Compound  Symmetry  System  Functional  Remark  Result  observed
GeSi3  P3m1  -  DFT-PBEsol  -  volume per atom 20.7 Å3/atom  -
Mo1 S1 Se1  -  nanosheet  HSE06@PBE  doubtful  E_vac − E_CBM 3.54 eV  -
tetragonal Ge1 Ni1 Pd1 Si1  P4mm  +1.6% biaxial strain in the (100) plane  RPBE  -  DOS near EF (about ±0.2 eV) 0.302 states/eV per atom  -
orthorhombic Fe1 Na2 O3  Cmc2_1  -  PET-OMat-S (machine-learned potential)  -  volume per atom 14.7 Å3/atom  -
trigonal Al1 As3 Ga2  P3m1  -  RPBE+D3(BJ)  -  electron band mass 0.06 m0  -
hexagonal C3 Pb1 Si2  P6_3mc  -1.5% biaxial strain in the (11-20) plane  DFT-PBEsol  -  volume per atom 12.4 Å3/atom  -
trigonal Sb2 Sr1 Zn2  P-3m1  -  DFT-PBEsol  -  volume per atom 26.5 Å3/atom  volume 27.06 Å³/atom (diffraction)
orthorhombic Al4 Cu1 Ru1  Cmmm  -  SevenNet-l3i5 (machine-learned potential)  -  enthalpy of formation -0.40 eV atom⁻¹  -